GaIn3Se3S (P3m1, #156) (+0.5% (0001) biaxial strain) was studied in PBE0@PBE, where its calculated E_gap equals 1.61 eV.

Within LDA, Sn2SSe2Te (P3m1, #156) (at a pressure of 6 GPa) is found to have a calculated E_gap of 0.00 eV.

AlGaInP3 (P3m1, #156) was studied in PBEsol, where its calculated E_gap equals 1.08 eV.

PbGeS2 (Pmc21, #26) ([100] axis strained uniaxially by -1.5%) was studied in HSE06@PBE, where its calculated E_gap equals 1.43 eV.

ordered Cd0.5Zn0.5S (P3m1, #156) ([1-100] axis strained uniaxially by +0.75%) was studied in HSE06@PBE, where its calculated E_gap equals 2.25 eV.

Within GW (G0W0@PBE), InBN2 (P-4m2) (+1% uniaxial strain along [110]) is found to have a calculated E_gap of 1.40 eV.

As measured, SiC (4H polytype, P63mc) at ambient pressure has a band gap of 3.26 eV. Within PBE, 4H-SiC (P63mc) (at 2 GPa) is found to have a calculated E_gap of 2.23 eV.

SnTiPb2O6 (I4/m, #87) was studied in HSE06, where its calculated E_gap equals 3.46 eV.

Within PBE0@PBE, a 2D form of BO2N (uniaxially strained in-plane by +1%, normal to a shortest lattice vector) is found to have a calculated E_gap of 3.24 eV.

Within HSE06, Pb3Sn3Si2 (P3m1, #156) (ε = +2% along [1-100], all other strain components zero) (remark: doubtful: the step to a band edge, which was taken from another method's bands, may not hold here) is found to have a calculated E_gap of 0.00 eV.

Within PBE0@PBE, SnGeSTe (Cm) (-3% uniaxial strain along [010], other dimensions held) is found to have a calculated E_gap of 1.01 eV.

Al5InAs6 (P3m1, #156) (shear strain of +3.6% between the [1-100] and [11-20] directions) was studied in LDA, where its calculated E_gap equals 0.68 eV.

Within PBEsol, a 2D form of SnGeBi4Te8 (-1% uniaxial strain along the shortest lattice vector) is found to have a calculated E_gap of 0.59 eV.

SnMg2SiN4 (I-4, #82) ([001] axis strained uniaxially by +1.6%) was studied in LDA, where its calculated E_gap equals 1.99 eV.

Within PBE+D3(BJ), Al3Ga2As4P (R3m, #160) is found to have a calculated E_gap of 1.03 eV.

When unstrained HfS2 (CdI2-type layered hexagonal, P-3m1) is measured, the band gap is 2.01 eV (single crystal, 300 K, optical absorption). Within HSE06@PBE, 1T-HfS2 ([1-100] axis strained uniaxially by -2%) is found to have a calculated E_gap of 1.63 eV.

ZnMgSi2N4 (P21, #4) was studied in LAK, where its calculated E_gap equals 4.66 eV.

Within HSE06@PBE, HgZnCd4Te6 (Pm, #6) ([010] axis strained uniaxially by +2.25%) is found to have a calculated E_gap of 1.06 eV.

scheelite-type TcAgO4 (ε = +3% along [001], all other strain components zero) was studied in optB88-vdW, where its calculated E_gap equals 1.57 eV.

ZnSnO2 (P3m1, #156) was studied in revPBE, where its calculated E_gap equals 0.15 eV.

A sheet of VSe2 (-0.5% uniaxial strain along a shortest lattice vector) was studied in PBEsol (remark: not the ground state), where its calculated E_gap equals 0.00 eV.

Within PBE, HfTi5CN5 (Cm, #8) is found to have a calculated E_gap of 0.00 eV.

TiC (P63mc, #186) was studied in PBE, where its calculated E_gap equals 0.18 eV.

Sn2SrCaO6 (Fm-3m, #225) was studied in HSE06@PBE, where its calculated E_gap equals 3.32 eV.

When unstrained MgTe (β, wurtzite, P63mc) is measured, the band gap is 3.49 eV (direct). Within HSE06, wurtzite MgTe (P63mc, #186) (+1.5% (10-10) biaxial strain) is found to have a calculated E_gap of 3.12 eV.

Within LDA, HfHgCu2S4 (I-42m, #121) is found to have a calculated E_gap of 0.64 eV.

GeSiO4 (Cmmm) (+2.25% shear strain between [001] and [100]) was studied in GW (G0W0@PBE), where its calculated E_gap equals 5.56 eV.

Within rev-vdW-DF2, ScBN2 (P3m1) (on the lattice of AlBN2) is found to have a calculated E_gap of 1.70 eV.

Within PBE, Ge2N2O (Cmc21, #36) (in the Ti2N2O lattice) is found to have a calculated E_gap of 0.93 eV.

ordered Sn1.5Ge1.5N4 (R3, #146) (-0.8% (0001) biaxial strain) was studied in PBEsol, where its calculated E_gap equals 0.74 eV.

Measurements on MnBr2 (P-3m1) find a band gap of 4.4 eV (film, 1 layer, 1.7 K, scanning tunnelling spectroscopy). Within PBE, MnBr2 (C2/m) (at 1 GPa) is found to have a calculated E_gap of 1.57 eV.

Within LDA, SnZrS3Se (P3m1, #156) (-2.4% (0001) biaxial strain) (remark: doubtful: the gap is so narrow that the bands may be crossed or inverted) is found to have a calculated E_gap of 0.06 eV.